DFT results

crystal & symmetry & system & method & average volume per atom [Å3/atom] & lab value \\
\hline
C12H16CdN2O8 & No. 12 & at 1.5 GPa & rVV10 & 9.0 & C12H16CdN2O8 (C2/m) at ambient pressure: volume = 9.86 Å³/atom (293 K, diffraction) \\
B19 TiPt & Pmma & -2% biaxial strain in the (100) plane & DFT-PBEsol & 14.7 & unstrained TiPt (Pm-3m): volume = 16.26 Å³/atom (diffraction) \\